Computed values

crystal, symmetry, case, functional, remark, result, lab value
Ti2CrIr2NiAl2, P-4m2, on the lattice of Ti2CrIr2NiGa2, DFT (LDA), -, "electronic density of states near the Fermi level (within about 0.2 eV) 0.573 states/eV per atom; spin polarisation of the electronic states near the Fermi level -30.81 %; largest local spin magnetic moment μ_spin 1.089 Bohr magnetons; magnetocrystalline anisotropy energy (MAE, easy axis positive) -0.056 meV per atom; Ku -0.683 MJ/m³; orbital magnetic moment μL of the most magnetic species 0.031 Bohr magnetons", -
In3Al2As2Sb3, "R3m, rhombohedral", under biaxial strain of -3% in the (0001) plane, DFT-r2SCAN, -, strain along the (0001) plane normal 1.709 %, -
TaNiGa2, P4/mmm, -, DFT-r2SCAN, doubtful, average vF 4.428 10⁵ m/s, -
NaHSe, "P21/m, monoclinic", -, DFT-r2SCAN, doubtful, directionally averaged hole effective mass (harmonic mean) 0.707 m_0, -
La2Cu6In, "P-3m1, trigonal", -, DFT-r2SCAN, -, volume 18.4 Å³/atom, -
AgGaSe2, "P42/m, tetragonal", keeping the AuGaSe2 lattice, DFT-r2SCAN, -, theoretical energy gap 2.46 eV, unstrained AgGaSe2 (I-42d): band gap = 1.7 eV (optical absorption edge)
HoTeH, "P-6m2, hexagonal", -, DFT-r2SCAN, not the ground state, ΔHf -1.20 eV per atom, -
LiSbF6, "Fm-3m, cubic", -, SevenNet-l3i5 (machine-learned potential), -, lowest zone-centre optic mode frequency (negative when imaginary) -41.93 cm⁻¹, -
Ir6Cu3AlIn2, "C2/m, monoclinic", -, DFT-PBEsol, without LO-TO splitting, highest optical phonon frequency at Γ 340 cm⁻¹, -
Ga5N3Sb2, "R3m, rhombohedral", -, DFT-r2SCAN, -, density ρ 6.169 g/cm3; mean NN distance 2.206 Å; lattice constant a 3.170 Å; unit-cell parameter c 58.83 Å; avg. NN distance at the Sb site (4 neighbors) 3.071 Å, -
Cd5Zn2Se3Te4, "R3m, rhombohedral", -, DFT-HSE06, -, theoretical energy gap 1.05 eV, -
CaHgSn, "P63/mmc, hexagonal", -, SevenNet-0 (machine-learned potential), doubtful: it relaxed to a cell whose proportions differ from the given one's by over 8%, volume 26.9 Å³/atom, -